DFT results

cubic Ti₇InN₂ (Fm3̄m) by MS1 -> density of states within about 0.2 eV of the Fermi level 1.050 states/eV per atom
tetragonal HgBe₄S₅ (I4̄m2), -3% uniaxial strain along [110] by PBEsol -> lowest optical phonon at the zone centre (negative if imaginary) 29.09 cm⁻¹, mean electronic relative permittivity 6.299, long-wavelength refractive index (mean over directions) 2.510
CuSc2O (R3m) by SevenNet-l3i5 (machine-learned potential) (remark: doubtful: it relaxed to a cell whose proportions differ from the given one's by over 8%; without LO-TO splitting) -> highest zone-center phonon 502 cm-1
rhombohedral Li₄SSe (R3̄m) by EV93 -> hole mass (harmonic mean over directions) 0.719 m_e
trigonal Cd₄S₃Te (P3m1) by r²SCAN -> volume 28 Å³/atom
rhombohedral SrSb₂SnO₆ (R3), +3% uniaxial strain along [0001] by PBEsol -> lowest optical phonon at the zone centre (negative if imaginary) 58.03 cm⁻¹, mean electronic relative permittivity 4.127, long-wavelength refractive index (mean over directions) 2.031, birefringence (extraordinary less ordinary index) -0.057
Ga3Al3P2Sb4 (P3m1), +0.75% uniaxial strain along [11-20] by PET-OMat-S (machine-learned potential) (remark: without LO-TO splitting) -> highest zone-center phonon 404 cm-1
tetragonal Ni₂PtMn (P4/mmm) by MACE-MPA-0 (machine-learned potential) -> shear modulus (Hill average) 102.3 GPa, Young's modulus (Hill average) 262.5 GPa, elastic constant C11 282.6 GPa, elastic constant C12 156.1 GPa, elastic constant C13 155.1 GPa, elastic constant C33 323.1 GPa
hexagonal cesium cadmium chloride (P6₃/mmc) by PBEsol (remark: without LO-TO splitting) -> highest zone-center phonon 250 cm-1
tetragonal strontium disulfide (I4/mcm), at 4.5 GPa by PBEsol -> lowest optical phonon at the zone centre (negative if imaginary) 33.43 cm⁻¹, mean lattice thermal conductivity at 300 K 6.255 W/(m K), lattice thermal conductivity across the c axis at 300 K 6.151 W/(m K), lattice thermal conductivity along the c axis at 300 K 6.463 W/(m K), mean lattice thermal conductivity at 300 K with a single isotope of each element 6.295 W/(m K)
hexagonal vanadium nitride (P6̄2m) by r²SCAN -> volume 9 Å³/atom [experiment: VN (Fm-3m): volume = 8.79 Å³/atom (diffraction)]
Rb2PdF5 (P4/mmm), +1.2% biaxial strain in the (100) plane by HSE06 -> volume 21 Å³/atom
orthorhombic SiSn (I2₁2₁2₁) by HSE03 -> calculated smallest direct gap 0.635 eV
Ru3AlNi2 (P3m1) by PBEsol (remark: without LO-TO splitting) -> highest zone-center phonon 375 cm-1
orthorhombic TaPt (Pmma) by LDA -> formation energy -0.6 eV/atom
orthorhombic CsKS₂ (Imm2), on the lattice of CsRbS2 by GAM -> calculated band gap 1.6 eV